PBEsol gives CaHfGa (P4/nmm) a C33 of 81.81 GPa, a C44 of 24.45 GPa, a direction-averaged ω_p of 3.090 eV, a basal-plane Drude plasma energy ħω_p of 3.650 eV, a free-carrier plasma energy in the c direction of 1.412 eV and a directionally averaged resistivity–mean free path product of 19.29 10⁻¹⁶ Ω m².
SOGGA11-X gives ordered BeZn0.5Hg0.5Se2 (I-4) a computed band gap of 4.3 eV.
rVV10 predicts that HgP2 (P63/mmc) has a lattice parameter a of 3.328 Å, a length of lattice vector c of 14.89 Å, a density of 6.107 g/cm^3, an average nearest-neighbor distance ⟨d_NN⟩ of 2.633 Å, a shortest P–neighbor distance in the first coordination shell of 2.286 Å and a longest P bond length in the first coordination shell of 2.286 Å.
TASK gives MgBeZnTe3 (P3m1) a m_e* of 0.22 m₀.
PBEsol+DMFT predicts that Ti3Si (Pm-3n) has a max. long-lived d moment (PM state) of 0.261 μB, a largest instantaneous d-shell magnetic moment of 1.664 μB and an effective mass enhancement of 1.250.
PET-OMAD-S (machine-learned potential) gives In2STe2 (Imm2) a formation enthalpy of -0.3 eV per atom.
LDA predicts that Cs2LiIrCl6 (Fm-3m) has a m_e* of 0.75 m₀.
PBEsol gives LiMgPtBi (F-43m) a DOS within ~0.2 eV of E_F of 0.216 states/eV per atom, an average electron speed at the Fermi level of 6.358 10⁵ m/s, an arithmetic mean of the Voigt and Reuss shear moduli of 23.45 GPa, a Young's modulus (Voigt–Reuss–Hill average) of 64.25 GPa, a C11 of 97.08 GPa and a C12 of 74.96 GPa.
WC predicts that ordered Mg0.5Hg0.5SnP2 (I-4) (remark: doubtful: it includes the strain energy of another functional's geometry) has a formation enthalpy of -0.1 eV per atom.
PBEsol predicts that SrCdH2O2F2 (Pm) (remark: without LO-TO splitting) has a highest phonon wavenumber at q = 0 (without LO–TO splitting) of 3362 cm⁻¹.
LDA predicts that elpasolite Cs2KGaF6 (remark: doubtful: it includes the strain energy of another functional's geometry) has a formation enthalpy of -3.0 eV per atom.
When InBr (Cmcm) is measured, the band gap is 2.13 eV (single crystal, 2 K, wavelength-modulated absorption). DSH predicts that indium(I) bromide (Fm-3m) has a computed band gap of 2.1 eV.
LDA gives FrYTe2 (P63/mmc) a V/N of 37 Å³/atom.
PBEsol gives LaCuS2 (P3m1) ([0001], [1-100] shear strain component = +0.75%) a strain energy per atom of 0.081 meV atom⁻¹ and a shear stress σ_s of 0.160 GPa.
r2SCAN gives Li2CaOTe (P4/mmm) a V/N of 17 Å³/atom.
HSE12s predicts that SnW4S3Se7 (P3m1) (in the unit cell of SnPt4S3Se7) has a computed band gap of 0.0 eV.
HSE06 predicts that SrMgPtGe2 (I-4m2) has a C33 of 158.4 GPa, a C44 of 56.66 GPa, a Hill-averaged Poisson ratio of 0.244, a speed of sound (longitudinal, polycrystalline) of 4.417 km s⁻¹, a speed of sound (shear waves, polycrystal) of 2.568 km s⁻¹ and a Debye temperature Θ_D from the average sound velocity of 310.2 K.
HSE06 predicts that KRhO2 (R-3m) has a computed E_g (direct) of 3.571 eV.
PET-MAD-S 1.6 (machine-learned potential) predicts that Ba3RaPd2O6 (C2) has a V/N of 18 Å³/atom.
LDA gives KRbRuS2Cl4 (I-4m2) a m_e* of 1.03 m₀.
LDA gives BaCa2PSb (P4mm) a V/N of 35 Å³/atom.
LDA predicts that InSb3SeTe5 (Pm) has a formation enthalpy of -0.2 eV per atom.
HISS+SOC predicts that CoPtSi4 (P4/mmm) (at 9 gigapascals) has a DOS within ~0.2 eV of E_F of 0.183 states/eV per atom.
PET-MAD-S 1.6 (machine-learned potential) predicts that SbGaPAs (R3m) has a V/N of 28 Å³/atom.
r²SCAN+rVV10 gives MnFePt2Ni8 (C2/m) a total magnetic moment per atom of 1.1 μB per atom.
r²SCAN+D4 predicts that KBa2TlI6 (R3) has a m_e* of 1.26 m₀.
OFR2 predicts that La2SbO2 (I4/mmm) has a DOS within ~0.2 eV of E_F of 0.178 states/eV per atom.
r2SCAN gives Mg2La2Sb2N (I4/mmm) a formation enthalpy of -1.2 eV per atom.
HSE06 gives BaZnSi3 (I4mm) a computed band gap of 0.0 eV.
r2SCAN gives Na3In2GaO6 (P-31m) (+2% uniaxial strain along [0001], other dimensions held) a minimum optical phonon frequency ω_min at the Γ point (imaginary modes negative) of 77.87 cm⁻¹, a mean high-frequency relative permittivity of 3.478, an orientationally averaged refractive index in the long-wavelength limit of 1.865 and an optical anisotropy Δn (n_e − n_o) of -0.191.
MACE-MPA-0 (machine-learned potential) gives Ca2AuPd (P4/mmm) a bulk modulus B_0 of 52 GPa.
DSH+SOC gives HfZrO4 (Pc) (-0.5% biaxial strain in the (001) plane) a computed E_g (direct) of 6.932 eV.